{"formula": "(0 0 1) monoclinic Ga2Al2SiO8 surface", "sg": "C2/m, No. 12", "case": "7.5 Å thick", "xc": "PBE0", "calculated min. direct gap [eV]": 4.000}
{"formula": "(0 1 0) monoclinic InGaS3 surface", "sg": "Cc, No. 9", "case": "13.3 Å thick", "xc": "rSCAN", "calculated min. direct gap [eV]": 1.922, "experiment": "bulk InGaS3 (P61): band gap 2.73 eV (imaging spectroscopic ellipsometry)"}
{"formula": "(11-20) rhombohedral ordered Cd0.5Hg0.5Se0.25Te0.75 surface", "sg": "R3m, No. 160", "case": "6.9 Å thick", "xc": "GGA-PBE", "γ_surf [J/m²]": 0.17}
{"formula": "monoclinic ordered HfGe1.5Si0.5N4", "sg": "Pm, No. 6", "xc": "GGA-PBE", "Hf–neighbour distance averaged over the 4 closest atoms [angstrom]": 2.021}
{"formula": "monoclinic ordered Sn0.5Ge0.5Se0.5Te0.25S0.25", "sg": "Pm, No. 6", "xc": "optB88-vdW", "hole eff. mass (directional harmonic avg.) [m_0]": 0.315, "maximum zone-centre vibrational frequency of the computational cell [cm⁻¹]": 274.1, "energy of mixing ΔE_mix (reference states: SnGeSeTe and SnGeSeS, both in space group Pm) [meV per atom]": 23.33}
{"formula": "wulfenite (PbMoO4)", "sg": "I4_1/a, No. 88", "case": "(0 0 1) surface, 6.0 Å thick", "xc": "GGA-PBE", "VBM depth below vacuum [eV]": 7.10}
{"formula": "Ti3SeS2", "sg": "Cm", "case": "(010) surface, 8.2 Å film", "xc": "GGA-PBEsol", "vacuum work function [eV]": 3.74}
{"formula": "NbAl3", "case": "(100) thin film, ca. 8 Å thick", "xc": "GGA-PBEsol", "average DOS within approximately ±0.2 eV of the Fermi level [states/eV per atom]": 0.599}
{"formula": "hexagonal TaW2C3", "sg": "P-6m2, No. 187", "case": "neutral W vacancy, 24-atom supercell", "xc": "r²SCAN", "average DOS within approximately ±0.4 eV of the Fermi level [states/eV per atom]": 0.352}
{"formula": "(1 1 0) monoclinic Sn7S2Se5 surface", "sg": "C2/m, No. 12", "case": "8.1 Å thick", "xc": "HSE06@PBE", "calculated min. direct gap [eV]": 1.500}
{"formula": "tetragonal perovskite PbTiO3", "case": "neutral Ti-on-Pb antisite, 30-atom supercell", "xc": "GGA-PBE", "remark": "doubtful: the moment doesn't fit the electron count, so bands are partly filled on this k-mesh", "calculated largest energy gap near the Fermi level [eV]": 1.597, "calculated occupied-unoccupied gap [eV]": 0.000}
{"formula": "Sc5AlN6", "sg": "P31m", "xc": "PET-OMAD-S (machine-learned potential)", "remark": "doubtful: the cell and its end members may not have kept one structure", "energy of mixing ΔE_mix (reference states: AlN and ScN, both in space group P63mc) [meV per atom]": 60.21}
{"formula": "(0001) Na3As-type Na3P surface", "case": "13.3 Å thick", "xc": "GGA-PBE", "VBM depth below vacuum [eV]": 2.66}
{"formula": "orthorhombic TiSi2O6", "sg": "C222, No. 21", "case": "Sb incorporated on the Ti sublattice, 1 of 4 replaced", "xc": "GGA-PBE", "net magnetic moment of the simulation cell (spin only) [μ_B]": 1, "highest spin moment of any atom [μ_B]": 0.224}
{"formula": "tetragonal LaMnSi", "sg": "P4/nmm, No. 129", "case": "neutral La vacancy, 24-atom supercell", "xc": "GGA-PBEsol", "average DOS within approximately ±0.4 eV of the Fermi level [states/eV per atom]": 0.909, "spin polarisation near the Fermi level [%]": -36.70, "net magnetic moment of the simulation cell (spin only) [μ_B]": 15.15, "highest spin moment of any atom [μ_B]": 1.940}
{"formula": "KNaTaNbO6", "sg": "Pmmm", "xc": "MACE-MPA-0 (machine-learned potential)", "mean atomic volume [Å³ per atom]": 13.0}
{"formula": "(11-20) hexagonal HfZr2NbN4 surface", "sg": "P-6m2, No. 187", "case": "7.7 Å thick", "xc": "GGA-PBEsol", "γ_surf [J/m²]": 2.72}
{"formula": "ilmenite CdSnO3", "sg": "R-3, No. 148", "xc": "GGA-PBEsol", "ΔEf [eV atom⁻¹]": -1.52}
{"formula": "(11-20) trigonal ordered Ga0.75Al0.25As surface", "sg": "P3m1, No. 156", "case": "8.0 Å thick", "xc": "HSE06@PBE", "calculated min. direct gap [eV]": 2.318, "experiment": "Ga0.75Al0.25As (alloy, F-43m): band gap 1.81 eV (film, 300 K, direct, reflectivity)"}
{"formula": "Fe6SnBi", "sg": "P-6m2", "xc": "GGA-PBE", "total magnetic moment per atom [Bohr magnetons per atom]": 1.79}
{"formula": "Bi2Te3-type In2Te3", "sg": "R-3m", "xc": "PBE+D3(BJ)", "unit-cell parameter a [angstrom]": 4.287, "c-axis lattice parameter [angstrom]": 28.24, "density [g/cm³]": 6.789, "mean distance to the closest neighbouring atom [angstrom]": 2.952, "average interlayer spacing [angstrom]": 9.413, "experiment": "a = 4.27, c = 29.65 Å (tetradymite type, high-pressure phase); In2Te3 (fcc, F-43m): density 5.78 g/cm³"}
{"formula": "orthorhombic Sb2Se3", "sg": "Pnma, No. 62", "case": "As incorporated on the Se sublattice (3-fold site), As doping level: 8.33%", "xc": "r2SCAN+D4", "calculated largest energy gap near the Fermi level [eV]": 0.615, "calculated occupied-unoccupied gap [eV]": 0.000, "experiment": "undoped Sb2Se3 (orthorhombic, Pnma): band gap 1.2 eV"}
{"formula": "Pb4TeSSe2", "sg": "I4/mmm", "xc": "MACE-MPA-0 (machine-learned potential)", "ΘD (elastic) [K]": 172.2}
{"formula": "(0 0 1) C49 TiSi2 surface", "sg": "Cmcm, No. 63", "case": "3.6 Å thick", "xc": "DFT-LDA", "average DOS within approximately ±0.2 eV of the Fermi level [states/eV per atom]": 0.769}
{"formula": "(1 1 0) tetragonal ordered CdS0.5Se0.5 surface", "sg": "P4/mmm, No. 123", "case": "5.5 Å thick", "xc": "PBE+D3", "electron affinity χ [eV]": 4.56}
{"formula": "monoclinic ordered ZnGe0.5Si0.5N2", "sg": "P2_1, No. 4", "xc": "GGA-PBE", "remark": "doubtful: it includes the strain energy of another functional's geometry", "ΔEf [eV atom⁻¹]": -0.49}
{"formula": "FeSb3", "sg": "Im-3", "case": "Ni substituting for Fe, 1 in 8", "xc": "GGA-PBEsol", "substitution energy E_sub [eV]": -0.87}
{"formula": "Nb2CS2", "case": "P incorporated on the S sublattice in a sheet, P doping level: 25%", "xc": "r²SCAN", "average DOS within approximately ±0.4 eV of the Fermi level [states/eV per atom]": 0.324}
{"formula": "hexagonal BN", "sg": "P-6m2, No. 187", "xc": "r2SCAN+rVV10", "ΔEf [eV atom⁻¹]": -1.41, "experiment": "BN (hexagonal, P63/mmc): formation enthalpy -252.5 kJ/mol, or -1.308 eV/atom (298 K)"}
{"formula": "monoclinic LaY5Ta2O14", "sg": "C2/m, No. 12", "xc": "GGA-PBEsol", "ΔEf [eV atom⁻¹]": -3.52}
{"formula": "hexagonal La2Zn6Sn3", "sg": "P-62m, No. 189", "xc": "GGA-PBEsol", "mean atomic volume [Å³ per atom]": 21.2}
{"formula": "cubic ordered CdTe0.75S0.25", "sg": "P-43m, No. 215", "xc": "GGA-PBEsol", "calculated E_gap [eV]": 0.52}